Formula	Symmetry	Case	Theory	Result	expt.
LiPt4Au2Cd	Pmmm	-	LDA	unit-cell edge length a 2.774 Å; b lattice parameter 5.510 Å; c-axis lattice parameter 8.028 Å; mass density 17.51 g/cm^3; mean nearest-neighbour (NN) spacing 2.723 Å	-
ZnMn2Se4	Fd-3m	-	PBEsol	unit-cell edge length a 10.45 Å; mass density 5.715 g/cm^3; mean nearest-neighbour (NN) spacing 2.455 Å	a = 10.9 Å (spinel)
K4PtPd	R-3m	-	PBEsol	unit-cell edge length a 5.350 Å; c-axis lattice parameter 26.21 Å; mass density 3.510 g/cm^3; mean nearest-neighbour (NN) spacing 3.249 Å	-
ordered Ba0.5Sr0.5Zr0.5Ti0.5O3	Pmmm	-	PBE	unit-cell edge length a 4.120 Å; b lattice parameter 5.777 Å; c-axis lattice parameter 5.783 Å; mass density 5.550 g/cm^3; mean nearest-neighbour (NN) spacing 2.186 Å; shortest Ti nearest-neighbour distance 1.981 Å	-
ordered Ca0.5Sr0.5O2	I422	-	PBEsol	unit-cell edge length a 4.851 Å; c-axis lattice parameter 6.307 Å; mass density 4.290 g/cm^3; mean nearest-neighbour (NN) spacing 1.832 Å; shortest O nearest-neighbour distance 1.486 Å; d_max from O to its first coordination shell 1.486 Å	-
ordered Mg0.25Zn0.25Cd0.5O	Cmc21	-2.4% (010) biaxial strain	r²SCAN	unit-cell edge length a 6.616 Å; b lattice parameter 12.37 Å; c-axis lattice parameter 5.354 Å; mass density 5.736 g/cm^3; mean nearest-neighbour (NN) spacing 2.013 Å; shortest O nearest-neighbour distance 1.942 Å	-
cubic perovskite SrNbO3	Pm-3m	-	PBE	unit-cell edge length a 4.062 Å; mass density 5.660 g/cm^3; mean nearest-neighbour (NN) spacing 2.200 Å	a = 4.02 Å (cubic perovskite)
GeBi2Sb2Te7	P-3m1	-	rVV10	unit-cell edge length a 4.417 Å; c-axis lattice parameter 24.12 Å; mass density 6.630 g/cm^3; mean nearest-neighbour (NN) spacing 3.100 Å	-
Tl2MnCrF7	Imma	-	PBE+U	unit-cell edge length a 7.914 Å; b lattice parameter 11.00 Å; c-axis lattice parameter 8.461 Å	-
Ag3SnP7	P21/m	+2% (001) biaxial strain	r²SCAN	unit-cell edge length a 6.505 Å; b lattice parameter 11.36 Å; c-axis lattice parameter 6.496 Å; mass density 4.818 g/cm^3; mean nearest-neighbour (NN) spacing 2.322 Å; shortest Sn nearest-neighbour distance 2.652 Å	Ag3SnP7 (P21/m): a = 6.36, b = 11.071, c = 6.518 Å (diffraction structure determination, on the paper's own axes)
AlPO4	I-4	-2% (001) biaxial strain	r²SCAN	unit-cell edge length a 4.897 Å; c-axis lattice parameter 7.453 Å; mass density 2.266 g/cm^3; mean nearest-neighbour (NN) spacing 1.563 Å; shortest O nearest-neighbour distance 1.528 Å; d_max from O to its first coordination shell 1.528 Å	unstrained AlPO4 (I-4): a = 4.85, c = 6.6 Å (diffraction); unstrained AlPO4 (berlinite, P3121): density 2.64 g/cm³
FeTaP2I2	P-6m2	-0.8% (0001) biaxial strain	PBE+D3(BJ)	unit-cell edge length a 3.403 Å; c-axis lattice parameter 12.01 Å; mass density 7.617 g/cm^3; mean nearest-neighbour (NN) spacing 2.545 Å; shortest Fe nearest-neighbour distance 2.273 Å; d_max from Fe to its first coordination shell 2.273 Å	-